Computed values

r2SCAN gives ZrSbSe (space group Pnma, No. 62) a cell volume per atom of 22.5 Å³/atom.
r²SCAN+rVV10 gives NbIn (space group I4/mmm, No. 139) a cell volume per atom of 21.1 Å³/atom.
r2SCAN predicts that KHo2CuSe4 (space group Cmcm, No. 63) has a cell volume per atom of 25.2 Å³/atom. In experiments on it, the volume is 25.16 Å³/atom (diffraction).
r2SCAN gives cubic calcium titanate (space group Pm-3m, No. 221) a cell volume per atom of 11.4 Å³/atom. As measured, CaTiO3 (Pnma) has a volume of 11.17 Å³/atom (298 K, diffraction).
r²SCAN+rVV10 predicts that MnAs2O6 (space group P-31m, No. 162) has a cell volume per atom of 10.3 Å³/atom.
r²SCAN+rVV10 gives L10 PtZn a cell volume per atom of 14.0 Å³/atom. In the lab, it shows a volume of 14.40 Å³/atom (diffraction).
HSE06+D3 gives Sb2TeSe2 (space group R3m) a cell volume per atom of 26.9 Å³/atom. In experiments on it, the volume is 28.79 Å³/atom (diffraction).
r²SCAN+rVV10 gives Ga11CrSe30 (space group P1, No. 1) a cell volume per atom of 25.0 Å³/atom.
r2SCAN predicts that CaAlSiH (space group P3m1) has a cell volume per atom of 17.4 Å³/atom.
r²SCAN+U gives dolomite CaMg(CO3)2 (space group R-3) a cell volume per atom of 10.7 Å³/atom. Measurements on it find a volume of 10.69 Å³/atom (diffraction).
r2SCAN gives Rb16K7PbRh8Cl48 (space group Cm, No. 8) a cell volume per atom of 32.8 Å³/atom.
r²SCAN+rVV10 gives Zr5Sn3O (space group P63/mcm) a cell volume per atom of 19.6 Å³/atom.
LDA gives Er3CuAl3Si2 (space group P-62m) a cell volume per atom of 17.7 Å³/atom.
r2SCAN gives Ba2MgCu2 (space group Immm, No. 71) a cell volume per atom of 29.7 Å³/atom.
r²SCAN+rVV10 predicts that YAuSn (space group P63mc, No. 186) has a cell volume per atom of 23.2 Å³/atom. In experiments on it, the volume is 22.87 Å³/atom (diffraction).
r2SCAN predicts that vanadyl phosphate (VO(PO4)) (space group P4/nmm, No. 129) has a cell volume per atom of 11.8 Å³/atom. In experiments on VO(PO4) (Pnma), the volume is 11.87 Å³/atom (diffraction).
r2SCAN predicts that Ta2Nb2Pd (space group I4/mmm, No. 139) has a cell volume per atom of 17.5 Å³/atom.
PBEsol predicts that Zr2GeTe (space group P63/mmc) has a cell volume per atom of 21.9 Å³/atom.
r2SCAN gives FeCo3Ge (space group R-3m) a cell volume per atom of 11.4 Å³/atom.
r2SCAN predicts that VFe6Ge (space group P4/mmm, No. 123) has a cell volume per atom of 12.0 Å³/atom.
r2SCAN gives ZrNbB2 (space group Amm2) a cell volume per atom of 12.5 Å³/atom.
r²SCAN+rVV10 gives NaLi2Bi (space group P-3m1, No. 164) a cell volume per atom of 23.8 Å³/atom.
r²SCAN+rVV10 predicts that BiTe2 (space group C2/m, No. 12) has a cell volume per atom of 35.3 Å³/atom.
r²SCAN+U predicts that Cu3Nb2O8 (space group P-1, No. 2) has a cell volume per atom of 11.5 Å³/atom.